1. VCs₂I₃F (space group Immm, No. 71), +2% axial strain in the [010] direction: PET-OMat-S (machine-learned potential) (remark: without LO-TO splitting) highest zone-center phonon frequency 284 cm-1
2. CaNi2AgZn2 (space group P-3m1), on the lattice of CaAu2AgZn2: SevenNet-l3i5 (machine-learned potential) (remark: without LO-TO splitting) highest zone-center phonon frequency 175 cm-1
3. CaCuIn2 (space group Cmcm), at 1 GPa: DFT (PBEsol) (remark: without LO-TO splitting) highest zone-center phonon frequency 194 cm-1
4. GdOF (space group R-3m): MACE-MPA-0+D3(BJ) (machine-learned potential) (remark: without LO-TO splitting) highest zone-center phonon frequency 449 cm-1
5. Ca2SnO4 (space group Pbam), -1.5% biaxial strain in the (001) plane: HSE06 hybrid DFT (remark: without LO-TO splitting) highest zone-center phonon frequency 649 cm-1
6. WS3 (space group Im-3): r2SCAN meta-GGA (remark: without LO-TO splitting) highest zone-center phonon frequency 464 cm-1
7. C40 CrSi2 (space group P6222), -3% biaxial strain in the (0001) plane: DFT-LDA (remark: without LO-TO splitting) highest zone-center phonon frequency 517 cm-1; vs experimental value: unstrained CrSi2 (P6422): highest zone-centre phonon 456 cm⁻¹ (single crystal, 295 K, circularly polarised Raman)
8. Zn₅Se₂Te₃ (space group I4̄m2, No. 119): Stillinger-Weber (force field) (remark: without LO-TO splitting) highest zone-center phonon frequency 310 cm-1
9. WY₆O₁₂ (space group R3̄, No. 148), biaxially strained by -1.5% in the (112̄0) plane: DFT (PBEsol) (remark: without LO-TO splitting) highest zone-center phonon frequency 801 cm-1
10. HfB (space group Cmcm): DFT (PBEsol) (remark: without LO-TO splitting) highest zone-center phonon frequency 629 cm-1
11. BaNiBiO6 (space group P312): DFT (PBEsol) (remark: without LO-TO splitting) highest zone-center phonon frequency 588 cm-1
12. rock-salt InSe, +1% axial strain in the [001] direction: rev-vdW-DF2 (remark: without LO-TO splitting) highest zone-center phonon frequency 100 cm-1; vs experimental value: unstrained InSe (gamma (layered), R3m): highest zone-centre phonon 227 cm⁻¹ (Raman)
13. Hg₂Cd₃MgSe₆ (space group P3m1, No. 156): HSE06 hybrid DFT (remark: without LO-TO splitting) highest zone-center phonon frequency 294 cm-1
14. HgCd₄SSe₄ (space group R3m, No. 160), biaxially strained by -0.8% in the (0001) plane: DFT (PBEsol) (remark: without LO-TO splitting) highest zone-center phonon frequency 273 cm-1
15. AsSeCl (space group P3m1, No. 156): r2SCAN+D3(BJ) (remark: without LO-TO splitting) highest zone-center phonon frequency 281 cm-1
16. InGa2NSb2 (space group Cm): PET-OMat-S (machine-learned potential) (remark: without LO-TO splitting) highest zone-center phonon frequency 518 cm-1
17. MoZn₃O₆ (space group R3, No. 146): DFT (PBEsol) (remark: without LO-TO splitting) highest zone-center phonon frequency 784 cm-1
18. Zn₂Ag₂CaBa (space group P3̄m1, No. 164): optB88-vdW (remark: without LO-TO splitting) highest zone-center phonon frequency 187 cm-1
19. Rb2SCl6 (space group Fm-3m), -0.5% uniaxial strain along [111]: PBEsol+D3(BJ) (remark: without LO-TO splitting) highest zone-center phonon frequency 360 cm-1
20. Ge₂N₂O (space group Cmc2₁, No. 36), uniaxially strained by +2% along [010], zero transverse strain: r2SCAN meta-GGA (remark: without LO-TO splitting) highest zone-center phonon frequency 910 cm-1
21. Se5S3 (space group P1): DFT-LDA (remark: without LO-TO splitting) highest zone-center phonon frequency 401 cm-1
22. SnLi₂STe₂ (space group P3m1, No. 156): r2SCAN meta-GGA (remark: without LO-TO splitting) highest zone-center phonon frequency 277 cm-1
23. Sc₄CaSrO₈ (space group F4̄3m, No. 216), biaxially strained by +2.25% in the (110) plane: HSE06 hybrid DFT (remark: without LO-TO splitting) highest zone-center phonon frequency 633 cm-1
24. RhSrKF₆ (space group P312, No. 149), biaxially strained by +1.5% in the (112̄0) plane: r2SCAN+D3(BJ)-ATM (remark: without LO-TO splitting) highest zone-center phonon frequency 528 cm-1